{"compound": "rhombohedral aluminum gallium oxide AlGaO3", "space_group": "R3c", "lab value": "AlGaO3 (alloy, R-3c): band gap 6.45 eV (film, XPS energy-loss onset)", "method": "HSEsol", "calculated min. direct gap [eV]": 6.143}
{"compound": "tetragonal Cs2GaH4F", "space_group": "P4/mmm", "system": "fixed Cs2AlH4F cell", "method": "PBEsol", "calculated min. direct gap [eV]": 1.788}
{"compound": "cubic LiLuNiPb intermetallic", "space_group": "F-43m", "system": "(001)-plane biaxial strain: +0.5%", "method": "PBEsol", "remark": "doubtful: the k-points may have missed a band edge, or a crossing of bands", "calculated min. direct gap [eV]": 0.905}
{"compound": "La5PSb4", "space_group": "I4/mmm", "system": "+3.6% biaxial strain in the (001) plane, other dimensions held", "method": "GAM", "remark": "doubtful: the gap is so narrow that the bands may be crossed or inverted", "calculated min. direct gap [eV]": 0.097}
{"compound": "GeI3", "space_group": "R-3", "system": "at 2 GPa", "method": "PBE0", "calculated min. direct gap [eV]": 3.442}
{"compound": "monoclinic calcium zinc oxide CaZnO2", "space_group": "P21/m", "system": "under 2 GPa", "method": "AM05", "calculated min. direct gap [eV]": 2.416}
{"compound": "K2CdGeO4", "space_group": "I-4", "method": "HSE06", "calculated min. direct gap [eV]": 4.100}
{"compound": "As2SSe2", "space_group": "C2/m", "system": "at 2 GPa", "method": "HSE06+D3(BJ)", "calculated min. direct gap [eV]": 1.167, "m_h* (harmonic average over directions) [m_e]": 0.394, "median ħω of optical transitions [eV]": 3.224}
{"compound": "cubic manganese rhodium sulfide MnRh2S4", "space_group": "Fd-3m", "method": "evGW0@r²SCAN", "calculated min. direct gap [eV]": 1.440}
{"compound": "monoclinic hafnium zirconium oxide HfZrO4", "space_group": "Pm", "method": "QSGW", "calculated min. direct gap [eV]": 6.584}
{"compound": "BaVSbO6", "space_group": "P312", "system": "on the lattice of BaTaSbO6", "method": "LDA", "calculated min. direct gap [eV]": 1.332}
{"compound": "Cd3SbBr3", "space_group": "Pm", "method": "HSE06", "calculated min. direct gap [eV]": 1.310, "m_h* (harmonic average over directions) [m_e]": 0.276}
{"compound": "rhombohedral CO2", "space_group": "R-3c", "method": "HSE06+D3", "calculated min. direct gap [eV]": 8.466}
{"compound": "tetragonal Zr2GeSiO8", "space_group": "I-4", "method": "TASK", "calculated min. direct gap [eV]": 5.525}
{"compound": "orthorhombic Cs2HfI3Cl3", "space_group": "Fmm2", "method": "evGW0@r²SCAN", "calculated min. direct gap [eV]": 5.192}
{"compound": "LiVOsSn", "space_group": "F-43m", "system": "on the lattice of LiNbOsSn", "method": "HSE06", "calculated min. direct gap [eV]": 1.316}
{"compound": "H4PdO2I2", "space_group": "Pmna", "system": "at 2.5 GPa", "method": "GW (G0W0 from r²SCAN)", "calculated min. direct gap [eV]": 1.733, "median ħω of optical transitions [eV]": 4.337}
{"compound": "trigonal gallium aluminum arsenide GaAlAs2", "space_group": "P3m1", "system": "fixed GaAlP2 cell", "method": "GW (G0W0 from r²SCAN)", "calculated min. direct gap [eV]": 2.209}
{"compound": "tetragonal magnesium zinc oxide MgZnO2", "space_group": "I-42d", "lab value": "MgZnO2 (alloy, P63mc): band gap 4.5 eV (film)", "method": "HSE06", "calculated min. direct gap [eV]": 3.724, "m_h* (harmonic average over directions) [m_e]": 1.265}
{"compound": "cubic rubidium magnesium cadmium fluoride Rb2MgCdF6", "space_group": "Fm-3m", "system": "(001)-plane biaxial strain: -1%", "method": "PBEsol", "calculated min. direct gap [eV]": 5.053}
{"compound": "monoclinic niobium vanadium sulfide Nb3VS10", "space_group": "Pm", "method": "HSE06", "calculated min. direct gap [eV]": 1.562}
{"compound": "Ag2InF5", "space_group": "Cmcm", "system": "+0.5% biaxial strain in the (010) plane", "method": "GW (G0W0 from HSE06)", "calculated min. direct gap [eV]": 4.724}
{"compound": "Mg3Zn3Se4Te2", "space_group": "P3m1", "system": "on the lattice of Mg3Cd3Se4Te2", "method": "AM05", "calculated min. direct gap [eV]": 0.677}
{"compound": "tetragonal magnesium gallium selenide MgGa2Se4", "space_group": "P-42m", "system": "fixed MgIn2Se4 cell", "lab value": "unstrained MgGa2Se4 (defect chalcopyrite-like, tetragonal, I-4): band gap 2.96 eV (powder, 300 K, UV-Vis-NIR diffuse reflectance)", "method": "PBEsol", "calculated min. direct gap [eV]": 0.838}